formula, symmetry, case, experiment, theory, remark, result
ordered Nb0.5Ta0.5Al3, #65, -, -, DFT (r2SCAN), -, electronic DOS in a window of about ±0.2 eV centered on the Fermi energy 0.132 states/eV per atom; GH 116.3 GPa; Young's modulus E in the Hill approximation 273.5 GPa; Poisson's ratio from the Hill-averaged bulk and shear moduli 0.176; aggregate compressional wave velocity VP 7.157 km/s; vt (polycrystal) 4.488 km/s
SnHfO4, #115, 3 GPa, -, DFT (LDA), -, average electron effective mass 0.31 m_e
BiAlSr2O6, #123, -, -, SevenNet-l3i5 (machine-learned potential), -, cell volume per atom 13.5 Å³ per atom
B2 CuSc, #221, -, volume = 17.26 Å³/atom (diffraction), DFT (PBE), -, cell volume per atom 17.3 Å³ per atom
PtZrSi, #131, -, "PtZrSi (Pnma): volume = 16.17 Å³/atom (295 K, diffraction)", DFT (PBEsol), -, cell volume per atom 19.1 Å³ per atom
ordered W0.5Mo0.5SSe, #6, (001)-plane biaxial strain: -1.5%, -, GFN1-xTB (tight binding), -, cell volume per atom 17.8 Å³ per atom
ordered Sn0.5Ge0.5Se, #26, -, -, GW (G0W0 from PBE), -, calculated bandgap energy 0.85 eV
NiCrC2O6, #148, -, -, DFT (PBE), -, volumetric mass density 3.996 g/cm^3; average nearest-neighbor distance ⟨dNN⟩ 1.465 Å; a-axis length 4.682 Å; lattice constant c 15.15 Å; mean Cr-site bond distance (CN = 6) 2.088 Å
2H-GaCuO2, -, (0001)-plane biaxial strain: -1%, unstrained GaCuO2 (R-3m): density = 6.034 g/cm³ (X-ray), DFT (PBE), -, a-axis length 2.991 Å; lattice constant c 11.62 Å; volumetric mass density 6.097 g/cm^3; average nearest-neighbor distance ⟨dNN⟩ 1.908 Å; minimum first-shell coordination distance d_min of Ga 2.011 Å; first-shell Ga bond distance (max.) 2.011 Å
Zr2Hf2CN3, #166, (0001)-plane biaxial strain: +3%, -, DFT (PBE), -, a-axis length 3.348 Å; lattice constant c 31.22 Å; volumetric mass density 9.752 g/cm^3; average nearest-neighbor distance ⟨dNN⟩ 2.302 Å; minimum first-shell coordination distance d_min of C 2.327 Å; first-shell C bond distance (max.) 2.327 Å
FeBaO3, #221, +0.75% [001]/[110] shear strain, "unstrained FeBaO3 (cubic perovskite, Pm-3m): saturation moment per atom = 0.7 μB (powder, in a saturating field, magnetisation)", WC, -, net magnetic moment μ 0.72 μB per atom
AuBSe2, #156, (0001)-plane biaxial strain: -4.5%, -, rSCAN, -, electronic DOS in a window of about ±0.2 eV centered on the Fermi energy 0.195 states/eV per atom
CuAl, #2, -2% [001] uniaxial strain, -, EAM (force field), -, energy difference ΔE with respect to the unstrained lattice 2.385 meV per atom; uniaxial tensile stress (negative in compression) -2.331 GPa
AlSc2N3, #164, -, -, DFT (PBE), -, enthalpy of formation -1.62 eV atom⁻¹
Sn2TiS3Se3, #156, -, -, DFT (PBEsol), doubtful: it includes the strain energy of another functional's geometry, enthalpy of formation -0.61 eV atom⁻¹
TlInCo4, #187, 6 GPa, -, AM05, -, net magnetic moment μ 0.62 μB per atom
ordered Ta0.5Nb0.5N, #8, -, -, DFT (r2SCAN), -, enthalpy of formation -0.90 eV atom⁻¹
Ti3Ag, Pm-3m, +1% biaxial strain in the (001) plane, -, DFT (PBE), -, electronic DOS in a window of about ±0.2 eV centered on the Fermi energy 1.693 states/eV per atom; ⟨vF⟩ 1.633 10⁵ m/s; spin polarization near EF -14.99 %; largest single-site spin moment (m_max) 0.242 μB; energy difference ΔE with respect to the unstrained lattice 0.980 meV per atom; mean in-plane normal stress in the tension-positive convention 1.027 GPa
C15 YIr2, Fd-3m, -1.5% biaxial strain in the (001) plane, -, DFT (PBE), -, electronic DOS in a window of about ±0.2 eV centered on the Fermi energy 0.598 states/eV per atom
BiAuNa4S4, #12, -1.2% [010] uniaxial strain, -, DFT (PBEsol), -, electronic DOS in a window of about ±0.2 eV centered on the Fermi energy 0.421 states/eV per atom; energy difference ΔE with respect to the unstrained lattice 0.846 meV per atom; uniaxial tensile stress (negative in compression) -0.745 GPa
Sn3Si5, P3m1, -, -, DFT (PBE), -, electronic DOS in a window of about ±0.2 eV centered on the Fermi energy 0.228 states/eV per atom
MoO2, Fm-3m, -, -, DFT (r2SCAN), -, calculated bandgap energy 1.70 eV
NiPd2RuGe2, #115, "+1% biaxial strain in (001), no Poisson relaxation", -, DFT (r2SCAN), -, calculated bandgap energy 0.00 eV
Cu2MgWO6, R3, -, -, DFT (PBEsol), -, cell volume per atom 10.4 Å³ per atom
MoTaTi, #74, -, -, EAM (force field), -, min. optical phonon freq. at Γ (imag. as negative) -80.65 cm⁻¹
ScBN2, #187, -, -, rVV10, -, min. optical phonon freq. at Γ (imag. as negative) -426.6 cm⁻¹
Zn2CdS3, #156, -3.6% [1-100] uniaxial strain, -, RPBE, -, calculated bandgap energy 1.49 eV
CoB, Pnma, -0.8% biaxial strain in the (001) plane, -, DFT (LDA), doubtful, electronic DOS in a window of about ±0.2 eV centered on the Fermi energy 0.144 states/eV per atom
Ag2TaNbO6, R3, +3.6% biaxial strain in the (0001) plane, -, DFT (PBEsol), -, strain along the (0001) plane normal -3.761 %
Sn2NaAs2, #166, -, volume = 25.55 Å³/atom (diffraction), DFT (r2SCAN), -, cell volume per atom 25.9 Å³ per atom
Fe2Pd, #15, -, -, DFT (PBEsol), -, net magnetic moment μ 1.92 μB per atom
NbLiSO, #25, "uniaxial strain ∥ [100]: -2.4%, transverse dimensions constant", -, DFT (PBE), -, electronic DOS in a window of about ±0.2 eV centered on the Fermi energy 0.292 states/eV per atom; ⟨vF⟩ 2.767 10⁵ m/s; energy difference ΔE with respect to the unstrained lattice 4.458 meV per atom; uniaxial tensile stress (negative in compression) -3.732 GPa